DFT results

Calculations on SrAg4 (I4/mmm) with TPSS yield a density of states within about 0.2 eV of the Fermi level of 0.361 states/eV per atom.

Calculations on Fe3Pt2Pd5 (P4/mmm) with r²SCAN (remark: doubtful: it includes the strain energy of another functional's geometry) yield a formation energy of -0.13 eV per atom.

Calculations on Mg4Mo3WN8 (Imm2) (-2% biaxial strain in the (001) plane) with GW (G0W0 from r2SCAN) yield a theoretical band gap of 1.19 eV.

With LDA, we obtain for SnSi4C (Imm2) (-1.2% biaxial strain in the (001) plane) a density of states within about 0.2 eV of the Fermi level of 0.211 states/eV per atom, an energy relative to the unstrained cell of 2.534 meV/atom and a mean in-plane stress, positive in tension of -2.035 GPa.

Calculations on CaCr2O5 (P21/m) (on the lattice of SrCr2O5) with PBEsol yield a net magnetic moment of 0.00 μB per atom.

Calculations on VWZn (P3m1) (+2% biaxial strain in the (11-20) plane) with r²SCAN yield a volume of 14.7 Å³ per atom.

Calculations on BaSiN2O8 (C2/m) with BEEF-vdW (remark: doubtful: it includes the strain energy of another functional's geometry) yield a formation energy of -0.94 eV per atom.

With PBEsol, we obtain for Ca2Rh3Pt (R-3m) a density of states within about 0.2 eV of the Fermi level of 0.811 states/eV per atom.

With PET-OMat-S (machine-learned potential), we obtain for Fe2PdAlC (P4/mmm) a lowest optical phonon at the zone centre (negative if imaginary) of 68.53 cm⁻¹.

Calculations on MnAu5Al (P4/mmm) with PBEsol+DMFT yield a theoretical band gap of 0.00 eV.

Calculations on Na2SrSe2 (P-3m1) with RPA@r2SCAN (remark: doubtful: it includes the strain energy of another functional's geometry) yield a formation energy of -1.71 eV per atom.

With HSEsol+SOC, we obtain for CaLaIrZn (Amm2) (-2.25% uniaxial strain along [001]) a theoretical band gap of 0.00 eV.

Calculations on beta-PbO (+2.4% biaxial strain in the (100) plane) with r2SCAN+rVV10 yield a mean electron effective mass of 0.35 electron masses.

Calculations on LaIr2In2 (I4/mmm) with SOGGA yield a volume of 21.4 Å³ per atom.

With r²SCAN, we obtain for CoB (I41/amd) a formation energy of -0.26 eV per atom.

With MS0, we obtain for ZrW3 (Immm) a theoretical band gap of 0.00 eV.

Calculations on Sr2AsI (R-3m) with rev-vdW-DF2 yield a hole mass (harmonic mean over directions) of 0.579 m_e, a shear modulus (Hill average) of 18.57 GPa, a Young's modulus (Hill average) of 45.93 GPa, an elastic constant C11 of 58.64 GPa and an elastic constant C12 of 16.10 GPa.

With PET-OMAD-S (machine-learned potential), we obtain for MoPt3Cu2 (P4/mmm) a volume of 13.8 Å³ per atom.

With r²SCAN, we obtain for Pd3Au2AgPb2 (Amm2) a theoretical band gap of 0.00 eV.

Calculations on Hf2CS MAX phase (P63/mmc) with BEEF-vdW yield a density of states within about 0.2 eV of the Fermi level of 0.181 states/eV per atom.

When unstrained C22H18N4O6S2 (P21/c) is measured, the volume is 9.99 Å³/atom (123 K, diffraction). Calculations on C22H18N4O6S2 (P21/c) (+1% uniaxial strain along [100]) with MACE-MPA-0+D3(BJ) (machine-learned potential) yield a volume of 10.6 Å³ per atom.

Calculations on C2H6Zn (P21/c) (at 2 GPa) with HSE06+D3 yield a longest distance from Zn to its first shell of neighbours of 1.932 Å and a change in volume of -15.12 %.

With HSE06, we obtain for ordered CdS0.75Se0.25 (Pm) a theoretical smallest direct gap of 1.918 eV and a hole mass (harmonic mean over directions) of 0.421 m_e.

Calculations on Zr3V3Ir2 (Pmm2) with PBEsol+DMFT yield a largest lasting moment of a d shell in the paramagnet of 0.390 μB, a largest instantaneous moment of a d shell of 1.978 μB and a mass enhancement of the quasiparticles of 1.235.